InAlP2 in P3m1, #156, (11-20) biaxial strain, ε = -2%; PBE0@PBE; calculated smallest direct gap 2.906 eV; vs experiment: Al0.5In0.5P (alloy, F-43m): smallest direct gap 2.69 eV (film, 5 K)
chalcopyrite-type LiPN2, (001) biaxial strain, ε = -1.5%; optB88-vdW; electron effective mass 0.44 electron masses
Sb6TeSe5 in P3m1; r2SCAN+rVV10 (remark: doubtful: it includes the strain energy of another functional's geometry); formation energy -0.20 eV per atom
PbFCl-type SrFCl, (001) biaxial strain, ε = +1.2%; PET-MAD-S 1.6 (machine-learned potential); volume 20.1 Å³ per atom; vs experiment: unstrained SrFCl (P4/nmm): volume 19.74 Å³/atom (diffraction)
NbTiN2Br2 in P-6m2, #187; DFT (PBE); density of states within about 0.2 eV of the Fermi level 0.406 states/eV per atom
CrPt2CoO4 in P-1, +0.8% biaxial strain in the (010) plane; DFT (PBEsol); calculated band gap 0.00 eV
LuGa3 in Pm-3m, +3% uniaxial strain along [111]; DFT (PBE); density of states within about 0.2 eV of the Fermi level 0.383 states/eV per atom; mean Fermi velocity 7.767 10⁵ m/s; energy relative to the unstrained cell 5.882 meV/atom; uniaxial stress, positive in tension 2.896 GPa
NaMnO2 in P-1, -2% biaxial strain in the (001) plane; MACE-MPA-0+D3(BJ) (machine-learned potential); energy relative to the unstrained cell 9.077 meV/atom; mean in-plane stress, positive in tension -6.822 GPa